Simulation summary

| Crystal | Space group | Case | observed | Theory | Remark | Result |
|---|---|---|---|---|---|---|
| orthorhombic CdP2 | - | at 2 GPa | - | PBEsol | - | hole effective mass (harmonic mean over directions) 0.526 m_0 |
| orthorhombic FeSi2 | - | -3% biaxial strain in the (010) plane, other dimensions held | unstrained FeSi2 (Cmce): hole mass = 0.9 m_e (multi-band fit to Udono's measured conductivity) | PBEsol | - | hole effective mass (harmonic mean over directions) 0.279 m_0; strain energy 34.04 meV per atom; average in-plane stress (tensile positive) -16.08 GPa |
| CH3Cl | No. 14 | at 4 GPa | - | rev-vdW-DF2 | - | hole effective mass (harmonic mean over directions) 2.025 m_0 |
| KLuS2 | P63/mmc | - | - | r2SCAN | - | hole effective mass (harmonic mean over directions) 0.628 m_0; G_VRH 32.85 GPa; VRH Young's modulus 81.05 GPa; c11 103.4 GPa; c12 30.91 GPa |
| ordered Mg0.5Zn0.5O | No. 156 | +3% uniaxial strain along [11-20] | - | rSCAN | doubtful | hole effective mass (harmonic mean over directions) 0.858 m_0 |
| La3CuTiS7 | P63 | - | - | r2SCAN | doubtful | hole effective mass (harmonic mean over directions) 2.208 m_0 |
| C12H10I2CdN2O4 | No. 2 | - | - | r²SCAN+D3(BJ) | - | hole effective mass (harmonic mean over directions) 0.746 m_0 |
| Pb7STe6 | C2/m | -0.5% biaxial strain in the (001) plane | - | r2SCAN | - | hole effective mass (harmonic mean over directions) 0.133 m_0; strain energy 0.470 meV per atom; average in-plane stress (tensile positive) -0.431 GPa |
| ZrS2O6 | No. 164 | - | - | LDA | - | hole effective mass (harmonic mean over directions) 1.566 m_0 |
| C4Cl6 | No. 12 | - | - | TASK | - | hole effective mass (harmonic mean over directions) 2.366 m_0 |
| NbHfSrLiO6 | No. 216 | - | - | SOGGA11 | doubtful | hole effective mass (harmonic mean over directions) 1.614 m_0 |
| brookite (TiO2) | - | +1.5% uniaxial strain along [100], other dimensions held | unstrained TiO2 (anatase, I41/amd): hole mass = 0.8 m_e | PBEsol | - | hole effective mass (harmonic mean over directions) 1.526 m_0; strain energy 2.162 meV per atom; σ_uniaxial (tensile > 0) 4.510 GPa |
| BiSbOSe2 | No. 36 | - | - | r2SCAN | - | hole effective mass (harmonic mean over directions) 0.495 m_0 |
| MgNa4Si2Se6 | No. 5 | -3% uniaxial strain along [100] | - | MS1 | doubtful | hole effective mass (harmonic mean over directions) 1.530 m_0 |
| AlOBr | Pmmn | - | - | HLE17 | - | hole effective mass (harmonic mean over directions) 1.381 m_0 |
| CaF2 | No. 225 | +3% biaxial strain in the (110) plane, other dimensions held | - | GLLB-SC | doubtful | hole effective mass (harmonic mean over directions) 1.684 m_0 |
| GaSCl | No. 38 | -0.75% biaxial strain in the (001) plane | - | r²SCAN+D4 | - | hole effective mass (harmonic mean over directions) 1.598 m_0; strain energy 0.801 meV per atom; average in-plane stress (tensile positive) -0.637 GPa |
| C5H12N2S | No. 14 | at 1 GPa | - | rVV10 | doubtful: two programs disagree under rVV10 | hole effective mass (harmonic mean over directions) 3.044 m_0 |
| ordered Cs0.5Rb0.5O | No. 5 | C2 order with 62% unlike pairs | - | r2SCAN | - | hole effective mass (harmonic mean over directions) 4.942 m_0; energy relative to the C2/c ordering 1.149 meV per atom |
| Ta2SrO6 | No. 12 | +0.5% biaxial strain in the (100) plane | - | PBEsol | - | hole effective mass (harmonic mean over directions) 1.183 m_0; strain energy 0.334 meV per atom; average in-plane stress (tensile positive) 0.971 GPa |
| C2H4N2Te2 | No. 14 | on the lattice of C2H4N2Se2 | - | rVV10 | doubtful | hole effective mass (harmonic mean over directions) 0.828 m_0 |
| CdCu2GeS4 | No. 39 | - | - | WC | - | hole effective mass (harmonic mean over directions) 0.278 m_0 |
| Sr3AsClBr2 | No. 123 | -1% biaxial strain in the (001) plane | - | TASK | - | hole effective mass (harmonic mean over directions) 0.503 m_0 |
| Ta2BiGaO8 | No. 8 | - | - | TASK | - | hole effective mass (harmonic mean over directions) 1.397 m_0 |